Simulation summary

According to PBEsol, a tetragonal AuRuTi<sub>2</sub>(110) slab (P4/mmm, #123) (4.3 Å film) has a density of states within about 0.2 eV of the Fermi level of 1.145 states/eV per atom.
At the N12 level, tetragonal Pt<sub>3</sub>Fe (I4/mmm, #139) shows a density of states within about 0.2 eV of the Fermi level of 1.095 states/eV per atom, a mean Fermi velocity of 2.749 10⁵ m/s, a spin polarisation near the Fermi level of -21.99 % and a largest spin moment on one atom of 2.993 μB. Experiment gives Pt3Fe (Pm-3m) an ordered moment of 3.3 μB (for Fe, neutron diffraction).
According to HSE06, hexagonal ZnSc<sub>6</sub>Te<sub>2</sub> (P-62m, #189) has a density of states within about 0.2 eV of the Fermi level of 0.716 states/eV per atom.
According to LDA, a (001) film of Pd2Ni (about 12 Å thick ({110} on the underlying cubic axes), with Rh for the outermost Pd) has a density of states within about 0.2 eV of the Fermi level of 1.711 states/eV per atom, a spin polarisation near the Fermi level of -50.74 % and a largest spin moment on one atom of 1.045 μB.